Lattice constant c, by material and method

MgLaPd (P-62m). Calculations give 4.153 Å with r²SCAN. Measurements give 4.141 Å (ZrNiAl type) and 4.138 Å (ZrNiAl type).

alpha-CuN3. Calculations give 5.818 Å with LAK. Measurements give 5.59 Å, 5.594 Å and 5.605 Å.

NaTbTe2 (R-3m). Calculations give 22.25 Å with PBEsol. Measurements give 22.456 Å (alpha-NaFeO2 type, rhombohedral, 300 K, synchrotron powder XRD).

KZnP (P63/mmc). Calculations give 10.06 Å with PBEsol, 10.15 Å with r²SCAN, 10.22 Å with HSE06 and 10.22 Å with PBE. Measurements give 10.14 Å (diffraction).

CsCuC2 (P42/mmc). Calculations give 9.301 Å with r²SCAN and 9.375 Å with HSE06. In the lab it is 9.142 Å (X-ray powder diffraction).

Ca2NiN2 (I4/mmm). Calculations give 12.17 Å with HSE06 and 12.07 Å with r²SCAN. Measurements give 12.194 Å (powder XRD).

YFeSi (P4/nmm). Calculations give 6.46 Å with r²SCAN and 6.463 Å with PBEsol. Experiment gives 6.8 Å (powder).

Ca3MnNiO6 (R-3c). Calculations give 10.65 Å with PBE+U. In the lab it is 10.567 Å (K4CdCl6 type).

Y2In (P63/mmc). Calculations give 6.753 Å with PBE, 6.642 Å with PBEsol and 6.776 Å with r²SCAN. Measurements give 6.765 Å (powder).

KAuTe (P63/mmc). Calculations give 9.785 Å with r²SCAN and 9.77 Å with PBEsol. In the lab it is 9.744 Å (InNi2 (filled NiAs) type).

DyCo4B (P6/mmm). Calculations give 6.818 Å with PBE. In the lab it is 6.87 Å (CeCo4B type, 298 K), 6.863 Å (CeCo4B type, 298 K) and 6.885 Å (CeCo4B type, 298 K).

GeSe (R3m). Calculations give 10.62 Å with rVV10. Measurements give 10.01 Å (powder XRD).